Calculated properties

compound  symmetry  system  theory  remark  result  experimental value
ScMgZr  I4/mmm  -  Meep, on r²SCAN  -  wire-grid polarizer extinction ratio at 248 nm 16.1 dB; transmittance of the wire-grid polariser at a wavelength of 248 nm 42 %  -
LaNbSi  P4/nmm  -  r²SCAN, intrinsic part, bands filled at 300 K  without its moments  σ_SH (r2SCAN, spin ∥ spin current) 216 ħ/e S/cm; σ_SH (r2SCAN) 16 ħ/e S/cm  -
SnTa2Se4  Imm2  -  r²SCAN+rVV10, from the Fermi surface  -  mean intraband plasma frequency 2.06 eV  -
Sc3AgGa2(01-12) slab  P-3m1  -  r2SCAN meta-GGA  -  E_vac − E_F 3.39 eV  -
Pb3GeO5  P21  -  HSE06 hybrid DFT  -  volume per atom 17.9 Å³/atom  volume 16.69 Å³/atom (diffraction)
Mo12NiSi3  Pmmm  -  r²SCAN+rVV10  -  modulus of rigidity 142 GPa; Young's modulus of elasticity 362 GPa  -
Ag2BeGeO4  I-4  -  Boltzmann equation in the hybrid HSE06  -  κ_C/(κ_P + κ_C) at 300 K (phonon BTE, HSE06) 12.01 %; max-to-min anisotropy ratio of the phonon thermal conductivity at 300 K from HSE06 BTE calculations 1.39; lowest principal lattice thermal conductivity (LTC) at 300 K from an HSE06 phonon BTE calculation 1.74 W m⁻¹ K⁻¹; avg. phonon linewidth/frequency (300 K, BTE, HSE06) 3.96 %; Tr(κ_ph)/3 at 300 K at the HSE06 level 2.18 W m⁻¹ K⁻¹  -
Ga4SnSb2Se  I-42m  -  r2SCAN meta-GGA  -  lattice thermal conductivity along the a axis at 300 K from the Boltzmann transport equation with r2SCAN 10.33 W m⁻¹ K⁻¹; κ_ph(300 K) parallel to b from the Peierls–Boltzmann equation at the r²SCAN level 10.33 W m⁻¹ K⁻¹; c-axis lattice thermal conductivity at 300 K from the Boltzmann transport equation with r2SCAN 8.71 W m⁻¹ K⁻¹; thermal-conductivity-weighted median phonon mean free path at 300 K from r2SCAN BTE calculations 129.2 nm; Tr(κ_L)/3 of the isotopically pure material at 300 K (BTE, r2SCAN functional) 9.96 W m⁻¹ K⁻¹; r2SCAN BTE 4ph share of heat-carrying phonon scattering at T = 300 K 11.6 %  -
BiGaTeO6  P312  -  r2SCAN meta-GGA  -  bulk modulus 151 GPa  -
Sc6CoTe2(10-10) slab  P-62m  -  r2SCAN meta-GGA  -  E_vac − E_F 3.18 eV  -
Cu2ZnSiSe3S  P1  bands: hse06, direction: fastest, kelvin: 300, field: 20, length: 50, mass: 0.18, screening: 0.038  ensemble Monte Carlo (on r²SCAN's valleys corrected by HSE06, with an input set by hand)  with an input chosen by hand  mean electron velocity over the first 50 nm of travel (E = 20 kV/cm) 0.80 10⁷ cm/s; electron mobility parallel to the electric field (Monte Carlo) 640 cm² V⁻¹ s⁻¹  -
CuZn2GaSe4  I-4  -  r2SCAN meta-GGA  -  magnetic moment per atom 0.00 μ_B/atom  -
BaP3  C2/m  -  r2SCAN meta-GGA  -  density 3.82 g/cm³; signed distance to the hull of all other phases (positive above) -33 meV/atom; atomisation energy per atom 3.89 eV atom⁻¹  -
Cs2Te  Pnma  -  Boltzmann equation in r²SCAN  relaxed again to an a axis 11% longer than its try's  average relative linewidth ⟨Γ/ω⟩ at 300 K from the r2SCAN phonon Boltzmann equation 8.10 %  -
NdMg4Ga2(301) slab  P42/mnm  -  r2SCAN meta-GGA  -  surface energy 0.92 J/m^2  -
NaLaMgWO6  C2/m  -  harmonic phonons in HSE06 (as a correction to r²SCAN's)  -  highest Γ-point phonon frequency without LO-TO splitting (HSE06) 896 cm-1; largest imaginary phonon frequency (HSE06, given as negative, 0 if none) -53 cm-1; minimum Γ-point optical mode frequency with the HSE06 hybrid functional (imaginary modes negative) -53 cm-1; minimum phonon frequency over cell-doubling q-points from HSE06 (negative values denote imaginary frequencies) -41 cm-1; highest HSE06 phonon frequency 922 cm-1  -
Y3VO6  R-3  -  r²SCAN with independent particles and HSE06's gap, at long wavelengths  -  long-wavelength birefringence in the independent-particle approximation 0.024; long-wavelength refractive index (IPA) 1.90  -
Sc5Mo2C7  Cmmm  -  r2SCAN meta-GGA  -  volume per atom 12.6 Å³/atom  -
Cu2CdSiS4  Pmn21  -  r²SCANh  -  electronic part of the relative permittivity (ε_el) 6.15; wavenumber of the lowest optical phonon at the Γ point 53 cm-1; highest Γ-point phonon frequency including LO–TO splitting 551 cm-1  -
chalcopyrite MgSiAs2  I-42d  bands: hse06, direction: fastest, kelvin: 600, field: 100, length: 50, height: 0.05  ensemble Monte Carlo (on r²SCAN's valleys corrected by HSE06, with an input set by hand)  with an input chosen by hand  MC-simulated electron mobility μ_n along the applied field at T = 600 K 73 cm² V⁻¹ s⁻¹  -
Cu2ZnSnTe3S  Cm  -  r²SCAN+rVV10  -  density 5.84 g/cm³; signed distance to the hull of all other phases (positive above) 62 meV/atom; atomisation energy per atom 3.31 eV atom⁻¹; DOS(E_F) 0.01 per eV per atom  -
SrIrIn2  Cmcm  -  r2SCAN meta-GGA  -  Fermi velocity (RMS average) 5.77 10⁵ m/s; a-axis plasma energy ħω_p 4.76 eV; plasma energy along the b direction 2.82 eV; c-axis plasma frequency 4.50 eV  -
Mn3TeO6  R-3  -  r2SCAN meta-GGA  -  modulus of rigidity 49 GPa; Young's modulus of elasticity 130 GPa  -
rock-salt MnO  -  -  r²SCAN+U  -  ΔE_f -1.97 eV atom⁻¹  formation enthalpy -384.9 kJ/mol, or -1.995 eV/atom (298 K)